First-principles data

- SiO2 [Ima2], at 16 GPa: HSE06@PBE theoretical lowest direct band-gap energy E$_{dir}$ 7.741 eV; vs experiment: SiO2 (P42/mnm) at ambient pressure: optical gap = 8.75 eV (single crystal, 290 K, optical absorption threshold)